DFT results

HSE predicts that Na3Ir3SeS5 (space group Cm, no. 8) has a ρ of 6.734 g/cc, an avg. NN distance rNN of 2.502 angstrom, a unit-cell edge length a of 6.333 angstrom, a lattice parameter b of 10.97 angstrom, a unit-cell parameter c of 6.629 angstrom and a β angle of the conventional unit cell of 108.6 deg.
GGA-PBEsol predicts that Mg2SeTe (space group I-42d, no. 122) ((001) in-plane biaxial strain of +2.4%, no out-of-plane cell relaxation) (remark: without LO-TO splitting) has a maximum zone-center phonon frequency (no LO-TO splitting) of 281 cm-1.
r²SCAN predicts that GaAl3As4 (space group P3m1, no. 156) (remark: without LO-TO splitting) has a maximum zone-center phonon frequency (no LO-TO splitting) of 383 cm-1.
PBEsol+D3(BJ) gives Ga2TeS (space group P6_3mc, no. 186) (under biaxial strain of +0.8% in the (0001) plane) a V/N of 25.0 Å³/atom.
r²SCAN gives Ta2MoW3 (space group Cmmm, no. 65) a V/N of 16.4 Å³/atom.
GW (G0W0 from r2SCAN) predicts that MgZn4S3Se2 (space group R3m, no. 160) (+1.2% strain applied along the [1-100] axis) has a calculated smallest direct gap of 2.953 eV.
TASK gives Heusler TaCo2Al ((001) in-plane biaxial strain of -2.25%, no out-of-plane cell relaxation) a density of states within about 0.2 eV of the Fermi energy of 0.189 states/eV per atom, a Fermi velocity averaged over the Fermi surface of 5.088 10⁵ m/s, a spin polarization near EF of 99.97 % and a highest spin magnetic moment among all atomic sites of 1.208 μB. As measured, unstrained TaCo2Al (Fm-3m) has an ordered moment of 0.75 μB (for Co).
GGA-PBEsol gives Ag2CuGeS4 (space group I-4, no. 82) (remark: without LO-TO splitting) a maximum zone-center phonon frequency (no LO-TO splitting) of 357 cm-1.
GGA-PBEsol predicts that CuHg2GaSe3S (space group Cm, no. 8) has a formation energy per atom of -0.34 eV/atom.
r²SCAN gives CuSO4 (space group I-4) (remark: doubtful: the cells may be in different spin or electronic states, so their differences needn't come from the stated change) a softest optical mode frequency at q = 0 (negative if unstable) of 119.0 cm-1.
r²SCAN predicts that In2Ga3AsBi4 (space group R3m, no. 160) has a formation energy per atom of -0.05 eV/atom.
TPSS gives InGa3Sb4 (space group R3m, no. 160) (remark: doubtful: it includes the strain energy of another functional's geometry) a formation energy per atom of -0.10 eV/atom.
HSE gives AgHg2AlS4 (space group I-42m, no. 121) (remark: doubtful) a hole effective mass mh* harmonically averaged over directions of 0.711 m0.
r2SCAN+SOC predicts that GeSiCSn (space group R3m, no. 160) has a density of states within about 0.2 eV of the Fermi energy of 0.024 states/eV per atom.
MACE-MPA-0 (machine-learned potential) gives CsKTe (space group P4_2/mmc, no. 131) (remark: without LO-TO splitting) a maximum zone-center phonon frequency (no LO-TO splitting) of 99 cm-1.
PET-MAD-S 1.6+D3(BJ) (machine-learned potential) predicts that Be2Mg2Se3S (space group Cm) has a bulk modulus B of 65 GPa.